Computed values

Formula  Space group  System  Functional  Result  lab value
B19′ PdTi  -  (0 1 0) slab, 13.6 Å thin film  PBEsol  near-Fermi-level density of states (DOS, window half-width ≈ 0.2 eV) 1.302 states/eV per atom  -
Li2TeS3  P21/c  (001) surface, 3.8 Å film  rMS-RPBEl  calculated minimum direct band gap 2.151 eV  bulk Li2TeS3 (P21/c): band gap = 1.95 eV (powder, diffuse reflectance)